Compound & Space group & Case & Functional & Remark & Result & lab value \\
\hline
Ta4Cr3 & P6/mmm & +2.4% uniaxial strain along [0001] & r²SCAN & - & lattice constant a 4.839 Å; length of lattice vector c 5.363 Å; theoretical density 13.43 g cm⁻³; average nearest-neighbor distance ⟨d$_{NN}$⟩ 2.596 Å; shortest Cr nearest-neighbour distance 2.419 Å; distance from Cr to its farthest first-shell neighbor 2.419 Å & - \\
MoNbSi$_4$C$_6$ & P3m1, #156 & - & MACE-MPA-0 (machine-learned potential) & - & formation enthalpy -0.01 eV per atom & - \\
PtFe$_2$ & Fd-3m, #227 & - & GGA-PBEsol & - & net magnetization 1.66 Bohr magnetons per atom & - \\
NaLuO2 & R3m & - & r²SCAN & - & V/N 13.5 Å3/atom & - \\
VTi$_2$Si$_3$ & Amm2, #38 & at 8 GPa & HSE & - & V/N 13.2 Å3/atom & - \\
Ti$_5$WC$_3$N$_3$ & P4mm, #99 & on the lattice of HfTi5C3N3 & HSE & - & density of states within about 0.4 eV of the Fermi energy 0.260 states/eV per atom & - \\
CdI2-type hafnium disulphide & - & at 8 GPa & GW (G₀W₀@PBE) & - & calculated E$_g$ 1.13 eV & HfS2 (P-3m1) at ambient pressure: band gap = 1.96 eV \\
AuCuSb2Se4 & I-4 & - & PBEsol+D3(BJ) & doubtful: it relaxed to a cell whose proportions differ from the given one's by over 8% & V/N 26.6 Å3/atom & - \\
ordered BaMgSi$_{0.5}$Ge$_{0.5}$ & Pmc2$_1$, #26 & - & HSE & - & calculated E$_g$ 0.40 eV & - \\
Ba$_2$AsTaO$_6$ & Fm-3m, #225 & - & HSE & - & average electron effective mass 0.66 mₑ & - \\
La$_2$SrO$_4$ & Cmcm, #63 & - & HSEsol+SOC & - & calculated E$_g$ 3.97 eV & - \\
pyrochlore Lu2V2O7 & Fd-3m & at 3 GPa & revTPSS & - & calculated E$_g$ 0.00 eV & - \\
Ag$_3$Rb$_2$FrAs$_2$ & R-3m, #166 & on the lattice of FrRb2Ag3Sb2 & GGA-PBEsol & - & lowest Γ-point phonon frequency excluding acoustic modes (imaginary reported as negative) 26.35 cm-1 & - \\
ordered In$_{0.2}$Ga$_{0.8}$N & R3m, #160 & - & r²SCAN & doubtful & lattice thermal conductivity in the c direction at 300 K 44.08 W/m·K & In0.2Ga0.8N (alloy, P63mc): thermal conductivity = 4.7 W/(m K) (film, doped, 125 nm, along c, 295 K, time-domain thermoreflectance) \\
ordered NaBa$_{0.5}$Sr$_{0.5}$Bi & P-4m2, #115 & - & HISS & - & lowest Γ-point phonon frequency excluding acoustic modes (imaginary reported as negative) 44.93 cm-1 & - \\
BaWO$_4$ (barium tungstate) & P2$_1$/m, #11 & - & GGA-PBEsol & - & bulk modulus 59 GPa & BaWO4 (I41/a): bulk modulus = 57 GPa \\